Calculated properties

Q: What does PET-OMAD-S (machine-learned potential) give for Hf5BN4 (#87) (pressure: 1.5 GPa)?
A: The lowest optical phonon frequency at Γ (imaginary shown as negative) is 129.9 1/cm.

Q: What does PET-OMAD-S (machine-learned potential) give for PbSi5C6 (Pmm2)?
A: The B0 is 192 GPa.

Task: estimate the MACE-MPA-0 (machine-learned potential) result for ordered Cd0.2Zn0.8S0.8Te0.2 (#160) (using the MgZn4S4Te cell parameters).
Answer: lowest optical phonon frequency at Γ (imaginary shown as negative) 28.63 1/cm

Task: estimate the DFT (r2SCAN) result for CoNi5 (#123) (+0.8% uniaxial deformation along [110]).
Answer: a 2.458 Å, unit-cell parameter c 10.50 Å, mass density 9.225 g cm⁻³, mean nearest-neighbour distance 2.453 Å, minimum first-shell distance around Ni 2.447 Å and longest Ni bond length in the first coordination shell 2.481 Å

Q: What does DFT (PBEsol) give for Mg2Bi2O7 (#12) (remark: doubtful)?
A: The harmonic average of the effective mass of holes over crystal directions is 1.475 m_0.

Task: estimate the DFT (LDA) result for NbPt4 (I4/m).
Answer: ΔEf -0.55 eV atom⁻¹

Q: What does rMS-RPBEl give for HfZr2Cu (#123) ((001) plane strained biaxially by +0.8%)?
A: The volume is 20.1 Å3/atom.

Task: estimate the r2SCAN+D4 result for CsRbAuCl (R3m).
Answer: volume 41.5 Å3/atom

Experimentally, unstrained SiO2 (amorphous) has an electronic permittivity of 2.25. Experimentally, unstrained SiO2 (coesite, C2/c) has a refractive index of 1.595 (at 589 nm, mean index, natural mineral).
Q: What does DFT (r2SCAN) give for coesite (silica) ((100) plane strained biaxially by +1.2%)?
A: The lowest optical phonon frequency at Γ (imaginary shown as negative) is 79.52 1/cm, the one-third of the trace of the high-frequency dielectric tensor is 2.522 and the isotropically averaged refractive index n(λ → ∞) is 1.588.

Task: estimate the DFT (r2SCAN) result for L12 Ni3Fe (#221) ((001) plane strained biaxially by +2.4%).
Answer: mass density 8.700 g cm⁻³, mean nearest-neighbour distance 2.482 Å, minimum first-shell distance around Ni 2.482 Å, longest Ni bond length in the first coordination shell 2.544 Å and εzz (z normal to the (001) plane) -2.705 %

Q: What does DFT (PBEsol) give for Cs2ScInTe4 (#5)?
A: The harmonic average of the effective mass of holes over crystal directions is 0.938 m_0, the isotropic shear modulus μ (Hill approximation) is 5.79 GPa, the polycrystalline Young's modulus (Hill) is 14.91 GPa, the Poisson's ratio from the Hill-averaged bulk and shear moduli is 0.288 and the longitudinal sound velocity vl (polycrystalline) is 2.049 km/s.

Task: estimate the hybrid DFT (HSE06) result for Hf4CuGa (#97) (using the Ta4CuGa cell parameters).
Answer: calculated electronic band gap 0.00 eV

Q: What does MACE-MPA-0 (machine-learned potential) give for ordered Cs1.5Rb0.5PdH4 (#81)?
A: The isotropic shear modulus μ (Hill approximation) is 6.09 GPa, the polycrystalline Young's modulus (Hill) is 16.23 GPa, the highest zone-center phonon frequency of the computed cell is 1854 1/cm, the enthalpy of mixing ΔH_mix from the P42/mnm end members Cs2PdH4 and Rb2PdH4 is 3.459 meV per atom, the Poisson's ratio from the Hill-averaged bulk and shear moduli is 0.332 and the longitudinal sound velocity vl (polycrystalline) is 2.631 km/s.

Q: What does DFT (PBEsol) give for Ir3RhP4S4 (#146)?
A: The longitudinal sound velocity vl (polycrystalline) is 6.606 km/s, the S-wave velocity of the polycrystalline material is 3.865 km/s and the θD from elastic constants is 519.0 K.

Task: estimate the DFT (PBEsol) result for Hf4Nb3 (#139).
Answer: volume 19.6 Å3/atom

Task: estimate the DFT (PBEsol) result for AgCr2BiCl8 (#97) (remark: not the ground state).
Answer: net magnetic moment μ 0.67 μB/atom

Task: estimate the DFT (PBEsol) result for AlGa2PBi2 (#119).
Answer: elastic stiffness coefficient c33 78.80 GPa, elastic stiffness coefficient c44 31.05 GPa, Poisson's ratio from the Hill-averaged bulk and shear moduli 0.287, longitudinal sound velocity vl (polycrystalline) 3.713 km/s, S-wave velocity of the polycrystalline material 2.028 km/s and θD from elastic constants 223.1 K

Q: What does PET-OMat-S (machine-learned potential) give for SrPbCu2As2 (P-3m1)?
A: The lowest optical phonon frequency at Γ (imaginary shown as negative) is 46.33 1/cm.

Q: What does r2SCAN+rVV10 give for Ti3TaNi2 (#42) (using the Zr3TaNi2 cell parameters)?
A: The calculated electronic band gap is 0.00 eV.

Task: estimate the PET-OMat-S (machine-learned potential) result for MnNi3S4 (#215).
Answer: isotropic shear modulus μ (Hill approximation) 21.63 GPa, polycrystalline Young's modulus (Hill) 56.60 GPa, elastic stiffness coefficient c11 94.34 GPa, elastic stiffness coefficient c12 26.63 GPa, elastic stiffness coefficient c44 15.90 GPa and Poisson's ratio from the Hill-averaged bulk and shear moduli 0.308

Q: What does DFT (LDA) give for SnSi4Ge2C (#8) ((001) plane strained biaxially by -1.5%)?
A: The volume is 18.3 Å3/atom.

Q: What does HSE06+D3 give for TiAs2O6F2 (#164)?
A: The volume is 14.2 Å3/atom.

Q: What does vdW-DF-cx give for Hf3VC4 (Pm-3m) (remark: doubtful: it includes the strain energy of another functional's geometry)?
A: The ΔEf is -0.84 eV atom⁻¹.

Task: estimate the DFT (PBEsol) result for ZrTi2O6 (Cm).
Answer: volume 11.4 Å3/atom

Q: What does rMS-RPBEl give for NbN (niobium nitride) (#221)?
A: The DOS near EF (about ±0.2 eV) is 0.815 states/eV per atom.

Task: estimate the HISS result for Cd3Al2Te6 (#146) (using the Zn3Al2Te6 cell parameters).
Answer: calculated direct band gap 2.616 eV

Task: estimate the hybrid DFT (HSE06) result for RhF3 (rhodium trifluoride) (#167).
Answer: calculated electronic band gap 2.93 eV

Q: What does CHGNet 0.3.0 (machine-learned potential) give for Ti3Co2Ir3 (#189) (-2.4% uniaxial deformation along [0001]) (remark: without LO-TO splitting)?
A: The ω_max(Γ) is 243 1/cm.

Task: estimate the vdW-DF2 result for AcSBr (P4/nmm) (+1.2% uniaxial strain along [001]).
Answer: strain energy 0.942 meV per atom and uniaxial stress σ (positive in tension) 0.802 GPa

In the lab, unstrained AgInO2 (3-layer polytype, R-3m) shows a highest zone-centre phonon of 614 cm⁻¹ (powder, Raman).
Task: estimate the hybrid DFT (HSE06) result for delafossite silver indium oxide (#166) (-2.4% uniaxial deformation along [1-100]) (remark: without LO-TO splitting).
Answer: ω_max(Γ) 621 1/cm

Q: What does r2SCAN-L give for ZrHfMo (#107)?
A: The volume is 20.1 Å3/atom.

Task: estimate the WC result for PbSe2O6 (#14).
Answer: calculated electronic band gap 1.16 eV